First-principles data

Formula & Symmetry & Case & observed & Theory & Calculated band gap [eV] \\
\hline
Ca$_3$Cd$_2$P$_4$ & C2/m, #12 & - & - & DFT-PBEsol & 0.00 \\
CaPt$_3$Cu$_2$ & P6/mmm, #191 & using the BaPt$_3$Cu$_2$ cell parameters & - & DFT-HSE06 & 0.00 \\
CdSiP$_2$ & I$\bar{4}$2d, #122 & -1.5% equibiaxial strain in (001) & unstrained CdSiP2 (chalcopyrite, I-42d): band gap 2.2 eV (0 K) & DFT-HSE06 & 2.19 \\
Sr$_2$Sb$_2$O$_7$ & Imma, #74 & -1.6% equibiaxial strain in (001) & Sr2Sb2O7 (Imma): optical gap 4.3 eV (from a Tauc plot, at an unstated temperature, by diffuse reflectance, on a powder) & optB86b-vdW & 1.83 \\